Calculated properties

formula; symmetry; system; functional; remark; result; expt.
B32 lithium aluminide; -; -; GGA-PBEsol; -; volume 16.0 Å³/atom; -
WO3; Pm-3m; -; GGA-PBEsol; doubtful; average electron effective mass 0.23 mₑ; WO3 (P21/c): electron mass 0.9 m_e (298 K, approximate value)
Bi2Sb2SeTe5; -; nanosheet, +3% uniaxial strain along a shortest lattice vector; GGA-PBEsol; -; in-plane lateral strain -0.794 %; -
RuCu4Al10; R-3m; +0.8% biaxial strain in the (0001) plane; MACE-MPA-0 (machine-learned potential); -; volume 16.5 Å³/atom; -
LiH; Fm-3m; -; GGA-PBE; -; ΔHf -0.42 eV per atom; formation enthalpy -90 kJ/mol (rock salt, 298 K)
cubic rubidium auride; Pm-3m, no. 221; -1.5% biaxial strain in the (001) plane; WC; -; calculated band gap 0.00 eV; -
zincblende Si0.5Ge0.5; -; +1% biaxial strain in the (001) plane, other dimensions held; GW (G0W0 from LDA); -; calculated band gap 0.89 eV; Si0.5Ge0.5 (alloy, amorphous): optical gap 1.45 eV (film, hydrogenated a-Si,Ge:H, about 50 at.% Ge, glow discharge, Tauc plot)
BaLaCd10; Pmmm; -; GGA-PBEsol; -; ΔHf -0.19 eV per atom; -
hexagonal gallium nitride; -; +3.6% biaxial strain in the (0001) plane; GFN1-xTB (tight binding); -; volume 13.7 Å³/atom; unstrained GaN (P63mc): volume 11.52 Å³/atom (diffraction)
trigonal silicon carbide; P3m1, no. 156; -; vdW-DF-cx; -; electronic density of states near the Fermi level (within about 0.2 eV) 0.314 states/eV per atom; -
monoclinic ordered Hf0.25Ti0.75O2; P2, no. 3; +3% biaxial strain in the (001) plane; GFN1-xTB (tight binding); doubtful; average electron effective mass 4.47 mₑ; -
hexagonal CsVI3; P6_3/mmc, no. 194; spins alternating (0001) planes; GGA-PBEsol; -; "maximum atom-resolved spin moment 2.410 μB; energy relative to the ferromagnetically initialized configuration -141.3 meV per V atom"; CsVI3 (CsNiCl3 type, P63/mmc): ordered moment 1.64 μB (for V, neutron diffraction)